Calculated properties

RbNa(IO3)2 [P2_1/c] was studied in r2SCAN meta-GGA, where its volume equals 18.2 Å³ per atom.
LuOAt [C2/m] was studied in r2SCAN+D4, where its volume equals 25.9 Å³ per atom.
Experimentally, InTe (Fm-3m) has a volume of 29.22 Å³/atom (diffraction). Within r2SCAN+rVV10, InTe [P3m1] is found to have a volume of 34.7 Å³ per atom.
Na11Te4F3 [Imm2] was studied in r2SCAN meta-GGA, where its volume equals 24.4 Å³ per atom.